Calculated properties

crystal, symmetry, case, functional, volume [Å³ per atom], observed
zincblende SnGe, -, (110) plane strained biaxially by -0.75%, PET-MAD-S 1.6 (machine-learned potential), 28.8, -
KScSSe, "P3m1, No. 156", -, GGA-PBEsol, 25.9, -
10H-zinc sulphide, -, (112̄0) plane strained biaxially by +0.75%, MACE-MPA-0 (machine-learned potential), 20.4, "unstrained ZnS (10-layer polytype, P63mc): volume 19.76 Å³/atom (diffraction)"
MgHg4SeTe4, Imm2, at 2 GPa, r²SCAN, 32.2, -
ZrPd₂, "I4/mmm, No. 139", -, r²SCAN, 17.2, -
KTaO₃ (KTO), "Cmmm, No. 65", -, r²SCAN, 13.4, "KTaO3 (Pm-3m): volume 12.69 Å³/atom (298 K, diffraction)"
Ba₂Ag, "Amm2, No. 38", -, PET-OMat-S (machine-learned potential), 48.7, -
ZrPd4Pt4, Cm, -, HSE03, 15.5, -
GaAl₄AsSb₄, "R3m, No. 160", (0001) plane strained biaxially by -1.5%, GGA-PBEsol, 27.3, -
V₄CP₂N, "P3̄m1, No. 164", -, vdW-DF3-opt2, 10.9, -
Ti₂Co, "I4/mcm, No. 140", -, MACE-MPA-0 (machine-learned potential), 14.7, Ti2Co (Fd-3m): volume 12.70 Å³/atom (diffraction)
WSTe, "R3m, No. 160", (0001) plane strained biaxially by -0.5%, optB88-vdW, 21.8, -